First-principles data

Compound & experiment & Method & Volume [Å³ per atom] \\
\hline
L12 Ir3Nb & volume 14.72 Å³/atom (diffraction) & DFT-r2SCAN & 14.8 \\